compound	symmetry	system	method	calculated VBM–CBM gap [eV]	lab value
rhombohedral Hg2Zn3S5	R3m	+1% [11-20] uniaxial strain	HSE06 hybrid DFT	1.6	-
hexagonal HfSe2	P63mc	-	r2SCAN+rVV10	0.9	HfSe2 (P-3m1): band gap 1.0 eV (295 K, scanning tunnelling spectroscopy)
Zn2Hg2SSe3	P3m1	-	HISS+SOC	1.1	-
tetragonal SrRhGa	P4/nmm	(001) in-plane biaxial strain of +1.5%	r2SCAN meta-GGA	0.0	-